compound & symmetry & case & method & remark & result & experiment \\
\hline
ZrSiCSn & - & sheet, on the lattice of PbSiCSn & DFT-PBE & - & density of states within about 0.2 eV of the Fermi level 1.196 states/eV per atom & - \\
orthorhombic Al2GaB2As5 & Imm2 & under uniaxial strain of -2% in the [100] direction & DFT-PBEsol & - & energy relative to the unstrained cell 3.660 meV/atom; uniaxial stress, positive in tension -3.173 GPa & - \\
tetragonal TiCoLa2O6 & P4/mmm & - & DFT-PBEsol & doubtful & largest spin moment on one atom 0.619 μB & TiCoLa2O6 (P21/c): ordered moment = 2.88 μB (for Co, 1.5 K, neutron powder diffraction) \\
Al2AsP & P3m1 & +3% biaxial strain in the (10-10) plane, other dimensions held & SevenNet-0 (machine-learned potential) & - & lowest optical phonon at the zone centre (negative if imaginary) 106.7 cm⁻¹ & - \\
Ta3Sn & Pm-3m & - & DFT-PBEsol & - & density of states within about 0.2 eV of the Fermi level 0.973 states/eV per atom & - \\
trigonal Ge2Ga2S5 & P-3m1 & - & rev-vdW-DF2 & - & density 4.248 g/cm³; mean distance to the nearest neighbour 2.525 Å; lattice constant a 3.659 Å; lattice constant c 15.00 Å; mean distance from the S site to its first shell of neighbours 2.598 Å & - \\
tetragonal Nb2Se5 & I4/mmm & at 1 GPa & RPBE & - & density of states within about 0.2 eV of the Fermi level 0.539 states/eV per atom & - \\
4H-Si & - & (11-20) plane strained biaxially by +1% & DFT-PBEsol & - & lattice constant a 3.862 Å; lattice constant c 12.73 Å; density 2.286 g/cm³; mean distance to the nearest neighbour 2.359 Å; shortest distance from Si to its first shell of neighbours 2.359 Å; longest distance from Si to its first shell of neighbours 2.390 Å & unstrained Si (4-layer polytype, P63/mmc): a = 3.837, c = 12.586 Å (synchrotron X-ray diffraction); unstrained Si (α): density = 2.33 g/cm³ (298 K) \\